When Hf2ScN [P63/mmc, #194] is calculated with GGA-PBEsol, the atomic volume is 17.2 A^3/atom. We ran GGA-PBEsol on LaPtSi3 [Fmm2] and found that its a is 6.111 Å, its unit cell dimension b is 6.125 Å, its c is 9.604 Å, its calculated density is 7.728 g/cm³, its mean distance to the closest neighbouring atom is 2.560 Å and its mean nearest-neighbour (NN) distance of platinum for a coordination number of 5 is 2.416 Å. We ran BLYP on PbZrO3 [P21/m] (at 4 GPa) and found that its atomic volume is 14.5 A^3/atom. In experiments on PbZrO3 (Pbam) at ambient pressure, the volume is 14.27 Å³/atom (100 K, diffraction). We ran r²SCAN on CdPb2S3 [Immm, #71] and found that its atomic volume is 24.5 A^3/atom. We ran GGA-PBEsol on AuRhCu2 [P4/mmm, #123] and found that its atomic volume is 13.3 A^3/atom. We ran HSE on SrZnO2 [P3121] and found that its atomic volume is 15.3 A^3/atom. Experimentally, SrZnO2 (Pnma) has a volume of 13.90 Å³/atom (diffraction). When CsInBr2 [R-3m, #166] is calculated with rev-vdW-DF2, the calculated Eg is 2.46 eV. We ran HSE on Fe2Pd3Zn [P4/mmm, #123] and found that its near-Fermi-level density of states (DOS, window half-width ≈ 0.2 eV) is 0.260 states/eV per atom, its degree of spin polarisation around EF is -27.91 % and its largest on-site spin moment is 3.551 Bohr magnetons. When Ga2AlB2P5 [R3m, #160] is calculated with vdW-DF-cx, the atomic volume is 17.1 A^3/atom. When Ti2Ta3 [R-3m] is calculated with SevenNet-0 (machine-learned potential), the B0 is 150 GPa. We ran r²SCAN on ordered Rb0.5Li0.5TlBr0.5Cl1.5 [Pm, #6] and found that its mean distance d_avg of the 6 nearest atoms from the Li site is 3.055 Å. We ran GGA-PBEsol on antiperovskite Mg3NSb and found that its B0 is 84 GPa. When LaNiCuSi2 [I-4m2, #119] (same cell size and shape as ZrNiCuSi2) is calculated with TM, the near-Fermi-level density of states (DOS, window half-width ≈ 0.2 eV) is 0.578 states/eV per atom. We ran HISS on RuPdNi2 [P4/mmm] (remark: doubtful: a missing or small moment may come from starting with too little spin, or none; without LO-TO splitting) and found that its top zone-centre optical mode is 264 cm-1. We ran r²SCAN on SnCGeSi5 [Pmm2, #25] and found that its calculated density is 3.731 g/cm³, its mean distance to the closest neighbouring atom is 2.203 Å, its a is 3.776 Å, its unit cell dimension b is 7.606 Å, its c is 5.326 Å and its mean nearest-neighbour (NN) distance of tin for a coordination number of 4 is 2.515 Å. When LiI [P63/mmc, #194] is calculated with CHGNet 0.3.0 (machine-learned potential), the atomic volume is 32.2 A^3/atom. Measurements on LiI (Fm-3m) find a volume of 27.00 Å³/atom (diffraction). We ran GGA-PBEsol on Rb2KInBr4 [P2/m] (+2% uniaxial strain along [001], other dimensions held) and found that its lowest optical phonon frequency at Γ (imaginary shown as negative) is 29.48 cm-1, its mean clamped-ion dielectric constant is 3.154 and its long-wavelength refractive index n∞ averaged over polarisation directions is 1.776. When La2NiCu3 [Pmm2, #25] is calculated with PET-OMat-S (machine-learned potential), the atomic volume is 20.4 A^3/atom. When In2Te5 [I4/m, #87] (-3% equibiaxial strain in (001)) is calculated with HSE12s (remark: without LO-TO splitting), the top zone-centre optical mode is 197 cm-1. We ran GGA-PBEsol on Be2Hg2ZnS5 [I-4m2] (-3.6% uniaxial strain along [110]) and found that its strain-induced change in total energy is 4.291 meV atom⁻¹ and its uniaxial normal stress (compression negative) is -1.920 GPa. We ran DFT-LDA on α-SnSe (-1.6% strain applied along the [100] axis) and found that its strain-induced change in total energy is 1.261 meV atom⁻¹ and its uniaxial normal stress (compression negative) is -1.016 GPa. We ran r²SCAN on GeHfN2O [Cm] and found that its lowest optical phonon frequency at Γ (imaginary shown as negative) is 88.75 cm-1, its average lattice thermal conductivity at 300 K is 9.676 W m⁻¹ K⁻¹ and its average lattice thermal conductivity of the isotopically pure crystal at 300 K is 9.738 W m⁻¹ K⁻¹. We ran DFT-LDA on hcp Ti and found that its lowest optical phonon frequency at Γ (imaginary shown as negative) is 100.8 cm-1. When CaCdO2 [P4/mmm, #123] is calculated with HSE (remark: without LO-TO splitting), the top zone-centre optical mode is 410 cm-1.